1. AuPt₈Ce₃ [R3m]: r2SCAN formation energy -1.00 eV per atom
2. Ti₄Ca₄O₁₁ [P1]: r2SCAN+U bulk modulus 156 GPa
3. L21 AlHfCu₂: r2SCAN density 9.45 g/cm³, energy above competing phases 14 meV/atom, cohesive energy 4.79 eV/atom, states at Fermi level 0.28 per eV per atom
4. Cd₂GeSiP₄ [I4̄], (102) facet: r2SCAN surface energy 0.79 J/m²
5. AlAu₄Cu₅ [P1̄]: r2SCAN bulk modulus 154 GPa
6. RuSc₂Si₂ [C2/m], spin-orbit: if heavy: r2SCAN logarithmic mean energy of the phonons that couple 22.1 meV, London penetration depth without defects in r2SCAN, with any correction for spin-orbit coupling 115 nm, coherence length without defects in r2SCAN, with any correction for spin-orbit coupling 375 nm, product of λ and the phonons' mean square energy in r2SCAN, with any correction for spin-orbit coupling 302 meV²
7. CuBeGaSe3 [I-42d], temperature: 600, bands: hse06, carriers: electrons, doping: 19: perturbation theory (r2SCAN) electronic permittivity, as AMSET was given it 7.6
8. KGeON [Pca21]: r2SCAN formation energy -1.17 eV per atom
9. MoOF₃ [P2₁/c]: HSEsol theoretical least direct gap 3.30 eV, theoretical band gap with spin-orbit coupling 3.08 eV, density 3.87 g/cm³, energy above competing phases 1 meV/atom
10. monazite-type YPO₄: r2SCAN highest vibration at Γ, without the longitudinal shift 1113 cm⁻¹, share of the strongest infrared line between 770 and 1250 cm⁻¹ in the strength of all 18 %, strength of the strongest infrared line between 770 and 1250 cm⁻¹ 846 km/mol per formula unit, strength per volume of all the infrared lines between 770 and 1250 cm⁻¹ 40.58 km/mol per Å³ [measured: YPO4 (I41/amd): highest zone-centre phonon 1056 cm⁻¹ (295 K, micro-Raman)]
11. K2BaO2 [P-3m1]: r2SCAN electronic permittivity by r2SCAN 3.32
12. ZnAl2GeN4 [I-42m]: DD-r2SCANH with spin-orbit coupling theoretical band gap 4.93 eV
13. Hg2SiO4 [Pnma]: HSE06 electronic permittivity 3.62, lowest optical vibration at Γ 24 cm⁻¹, highest vibration at Γ, with the longitudinal shift 967 cm⁻¹
14. AuBaSi [P6̄m2]: Meep, on r2SCAN wire-grid extinction ratio at 365 nm 12.6 dB, wire-grid transmittance at 365 nm 65 %
15. Zr₁₀C₉ [C2/c]: r2SCAN density 6.46 g/cm³, energy above competing phases 0 meV/atom, cohesive energy 7.59 eV/atom, states at Fermi level 0.22 per eV per atom
16. HfMgN₂ [R3̄m]: r2SCAN+rVV10 net magnetic moment 0.00 μB per atom
17. Ga₃IrBa [Imma]: r2SCAN volume 22.2 Å³ per atom
18. Bi₃AgS₅ [C2/m]: HSE06 theoretical least direct gap 1.12 eV [measured: band gap 0.6 eV (polycrystal, 295 K, diffuse reflectance absorption edge)]
19. MoLu₂O₆ [C2/c], gap: HSE06, wavelength: 589, thickness: 500: r2SCAN theoretical Kane energy of the transition across the least direct gap 0.00 eV
20. AgCoF5 [C2/c]: r2SCAN+U density 4.54 g/cm³, energy above competing phases 5 meV/atom
21. Ga₂AgLi₂ [R3̄m], (011̄2) facet: r2SCAN surface energy 0.71 J/m²
22. Ba3Pt4In4 [Immm]: PBEsol logarithmic mean energy of the phonons that couple 8.4 meV, product of λ and the phonons' mean square energy 36 meV²
23. YWC2 [Pnma]: r2SCAN width of the hyperbolic range of photon energy 0.00 eV, chroma C* 3, lightness L* 74, redness a* 1, yellowness b* 3.2, least plasma energy over polarisations 2.40 eV
24. Al₃Zr₃N [Fd3̄m]: HSE06 (remark: without scattering by electrons; metallic, and in good metals electrons carry most of the heat; the lattice part leaves out scattering by electrons, so may be too high) lattice thermal conductivity along a at 300 K by the Boltzmann equation in HSE06 8.83 W/(m K), lattice thermal conductivity along b at 300 K by the Boltzmann equation in HSE06 8.83 W/(m K), lattice thermal conductivity along c at 300 K by the Boltzmann equation in HSE06 8.83 W/(m K), mean lattice thermal conductivity with one isotope of each element at 300 K by the Boltzmann equation in HSE06 9.22 W/(m K), lattice thermal conductivity in its best direction at 300 K by the Boltzmann equation in HSE06 8.83 W/(m K)
25. Mn₂PbCl₆ [P3̄1m], gap: HSE06, wavelength: 589, thickness: 500: r2SCAN+U+rVV10 with independent particles and HSE06's gap, where absorption reaches 1 per μm photon energy at which absorption reaches 1 per μm 4.70 eV
26. Ca₂SrLi₄Si₂N₆ [C2/m]: r2SCAN volume 11.4 Å³ per atom
27. AlCdCuTe₃ [Cm]: HSE06 theoretical band gap 1.47 eV
28. mullite-type Al₂Ga₂Bi₂O₉: r2SCAN+U density 6.64 g/cm³, energy above competing phases 13 meV/atom
29. Al₂CoMn [I4/mmm]: r2SCAN density 5.56 g/cm³, energy above competing phases 80 meV/atom, cohesive energy 4.14 eV/atom, states at Fermi level 0.40 per eV per atom
30. Zn₂Sr₂As₃ [C2/m]: DD-r2SCANH with spin-orbit coupling excess of the least direct gap over the band gap by DD-r2SCANH 0.05 eV
31. ZrMg₂ [C2/m]: r2SCAN density 3.47 g/cm³, energy above competing phases 23 meV/atom, cohesive energy 3.03 eV/atom, states at Fermi level 0.64 per eV per atom
32. calcite-type ZnCO₃: HSE06 theoretical band gap 5.86 eV